r2SCAN+rVV10 predicts that WMoTeSe3 (Pm, no. 6) has a ΔEf of -0.55 eV/atom.
HSE06 gives FePt2Ni (P4/mmm) a cell volume per atom of 13.8 Å³/atom.
LDA gives ordered AlAs0.2Sb0.8 (R3m, no. 160) (uniaxial strain ∥ [1-100]: +1%) a strain energy of 0.682 meV/atom and a longitudinal stress in uniaxial tension (+) or compression (−) of 0.828 GPa.
HSE06 gives BeCuGaS3 (Cm) (on the lattice of BeCuGaSe3) a calculated minimum vertical band gap of 1.915 eV.
r2SCAN predicts that CaBiO3 (R3) (at 10 GPa) has a calculated bandgap energy of 2.55 eV.
SCAN+rVV10 gives LiInAs (P-3m1, no. 164) (remark: doubtful: the cell isn't fully relaxed) a ΔEf of -0.52 eV/atom.
LDA gives NiGe3Se2Te2 (Cm, no. 8) (remark: doubtful: it includes the strain energy of another functional's geometry) a ΔEf of -0.11 eV/atom.
PET-OMAD-S (machine-learned potential) predicts that CuGaTeSe (Cc, no. 9) has a polycrystalline transverse sound velocity of 2.051 km s⁻¹ and a Debye temperature from elastic constants of 236.7 K.
r2SCAN gives Cu3TaS3Te (R3m) a hole conductivity effective mass (directional harmonic mean) of 0.626 m₀.
PBEsol gives Li3Cl2At (Imm2) (+1.2% biaxial strain in the (001) plane) a lowest optical phonon frequency at Γ (imaginary shown as negative) of 58.30 1/cm, a mean high-frequency relative permittivity of 3.157 and a polarization-averaged long-wavelength refractive index of 1.777.
r2SCAN gives cubic rhenium trioxide (6 GPa) a cell volume per atom of 12.9 Å³/atom. In experiments on ReO3 (Pm-3m) at ambient pressure, the volume is 13.02 Å³/atom (diffraction).
r2SCAN predicts that Pb3SnS2Se2 (R-3m) has a cell volume per atom of 27.5 Å³/atom.
HSE06 predicts that Ga3B2NP4 (R3m, no. 160) has an average electron effective mass of 0.23 m₀.
r2SCAN predicts that CuNiSb (P4/nmm, no. 129) has a ΔEf of -0.09 eV/atom.
r2SCAN+D3(BJ)-ATM predicts that CuHg2GaTe2S2 (P1, no. 1) has a mixing energy relative to CuHg2GaTe4 and CuHg2GaS4 in the I-4 structure of 21.68 meV/atom.
PBEsol predicts that ScCo4Zn (F-43m, no. 216) (uniaxial ε_[111] = +4.5%, ε⊥ = 0) (remark: without LO-TO splitting) has an ω_max(Γ) of 350 1/cm.